DFT results

cubic CaF6HgRb2 (#225)
functional: r²SCAN
frequency of the lowest Γ-point optical mode (negative values denote imaginary frequencies): -69.26 cm-1

PdAg2Cu3Sn6 (P3m1), -1% uniaxial strain along [0001]
functional: r²SCAN
unit-cell parameter a: 4.199 Å
c-axis lattice parameter: 15.91 Å
mass density: 8.373 g cm⁻³
mean nearest-neighbour (NN) spacing: 2.651 Å
smallest first-neighbour distance of palladium: 2.605 Å
longest Pd bond length in the first coordination shell: 2.800 Å

tetragonal GeN8PbSi4 (#82), +3% [100]/[001] shear strain
functional: HSE06
CBM effective mass: 0.43 m₀

monoclinic F4H2Zn (#12)
functional: HSE06+D3(BJ)
calculated direct gap Eg,dir: 6.986 eV

GeSe (Pmma), on the lattice of GeS
functional: r²SCAN+D3(BJ)
mean nearest-neighbour (NN) spacing: 2.336 Å
⟨d⟩ from the Se site to its 2 NNs: 2.336 Å

trigonal As2LaMgNi2 (#164)
functional: PBEsol
volume: 17 Å3/atom

cubic niobium stannide, +1.6% [001] uniaxial strain
functional: HISS
volume: 18 Å3/atom
expt.: unstrained Nb3Sn (Pm-3n): volume = 18.42 Å³/atom (diffraction)

monoclinic Pb4SeTe4Zn (#8)
functional: r²SCAN
frequency of the lowest Γ-point optical mode (negative values denote imaginary frequencies): 25.21 cm-1